{"formula": "ordered Ga₀.₂₅Al₀.₇₅N", "sg": "P4̄m2", "case": "-3.6% biaxial strain in the (110) plane", "xc": "r2SCAN", "computed smallest direct gap [eV]": 3.758, "experimental value": "Ga0.25Al0.75N (alloy, wurtzite, P63mc): band gap = 5.25 eV (film, 300 K, deep-UV photoluminescence)"}
{"formula": "HfZrTi2O8", "sg": "Pm", "xc": "PBE", "computed smallest direct gap [eV]": 3.375}
{"formula": "ordered Ge₀.₂₅Si₀.₇₅", "sg": "C2/m", "case": "at 2 GPa", "xc": "HSEsol", "computed smallest direct gap [eV]": 1.384}
{"formula": "YZnNa₃Se₄", "sg": "P4̄3m", "xc": "PBE", "computed smallest direct gap [eV]": 1.617}
{"formula": "h-BN", "sg": "P63/mmc", "case": "-1.5% biaxial strain in the (0001) plane", "xc": "GW (G0W0@PBE)", "computed smallest direct gap [eV]": 5.271, "experimental value": "BN (hexagonal (h-BN), P63/mmc): smallest direct gap = 6.4 eV (film, 300 K, photocurrent spectroscopy)"}
{"formula": "SnPbCs₂Br₆", "sg": "Fm3̄m", "case": "+1.6% uniaxial strain along [001]", "xc": "LDA", "computed smallest direct gap [eV]": 0.914}
{"formula": "trigonal K₁.₅Na₀.₅SeO₄", "xc": "r2SCAN", "computed smallest direct gap [eV]": 4.704}
{"formula": "Li2GeO3", "sg": "Cmc21", "xc": "HSE06@PBE", "computed smallest direct gap [eV]": 5.600, "experimental value": "optical gap = 6.0 eV"}
{"formula": "ordered Ge₀.₂₅Si₀.₇₅O₂", "sg": "C2", "case": "+2% biaxial strain in the (001) plane", "xc": "HSE06@PBE", "computed smallest direct gap [eV]": 6.765}
{"formula": "Ti₃CaBa₂O₉", "sg": "P3̄m1", "xc": "PBEsol", "computed smallest direct gap [eV]": 1.996}
{"formula": "AlInO₃", "sg": "I4/mcm", "xc": "r2SCAN", "computed smallest direct gap [eV]": 1.190}
{"formula": "BaSeO4", "sg": "F-43m", "case": "at 10 GPa", "xc": "HSE06@PBE", "computed smallest direct gap [eV]": 5.471}
{"formula": "ordered Mg₀.₅Zn₀.₅WO₄", "sg": "P2", "case": "-2.4% uniaxial strain along [001]", "xc": "HSE06@PBE", "computed smallest direct gap [eV]": 5.009}
{"formula": "SnGeBi₂Te₅", "sg": "R3m", "xc": "LDA (VWN)", "computed smallest direct gap [eV]": 0.367}
{"formula": "Zn₂CdO₃", "sg": "Cmc2₁", "case": "-2% biaxial strain in the (001) plane", "xc": "HSE06@PBE", "computed smallest direct gap [eV]": 1.730}
{"formula": "Ba2YInSe5", "sg": "Cmc21", "case": "+4.5% biaxial strain in the (001) plane, other dimensions held", "xc": "PBE0@PBE", "computed smallest direct gap [eV]": 2.468, "experimental value": "unstrained Ba2YInSe5 (Cmc21): band gap = 2.31 eV (powder, diffuse reflectance)"}
{"formula": "Bi₃SbTe₆", "sg": "R3̄m", "xc": "r2SCAN+D3(BJ)", "computed smallest direct gap [eV]": 0.346}
{"formula": "Ti₂PbBaO₆", "sg": "P4/mmm", "case": "on the lattice of BaPbHf2O6", "xc": "PBEsol", "computed smallest direct gap [eV]": 1.665}
{"formula": "SrAl2ZrO6", "sg": "P4/mmm", "xc": "r2SCAN", "computed smallest direct gap [eV]": 2.697}
{"formula": "AlGaBN₃", "sg": "Amm2", "xc": "rVV10", "computed smallest direct gap [eV]": 2.034}
{"formula": "ordered In₀.₅Al₀.₅P₀.₅As₀.₅", "sg": "P3m1", "xc": "HSE06", "computed smallest direct gap [eV]": 1.633}
{"formula": "anatase TiO2", "sg": "I41/amd", "xc": "r2SCAN", "computed smallest direct gap [eV]": 2.901, "experimental value": "smallest direct gap = 3.5 eV (anatase)"}
{"formula": "Zn₂MgO₃", "sg": "P3m1", "case": "at 16 GPa", "xc": "GW (G0W0@PBE)", "computed smallest direct gap [eV]": 3.057, "experimental value": "Zn2MgO3 (alloy, P63mc): band gap = 3.99 eV (film, optical transmission)"}
{"formula": "Mo2S3Se", "sg": "P21/m", "case": "+2.4% biaxial strain in the (001) plane, other dimensions held", "xc": "LDA", "computed smallest direct gap [eV]": 1.092}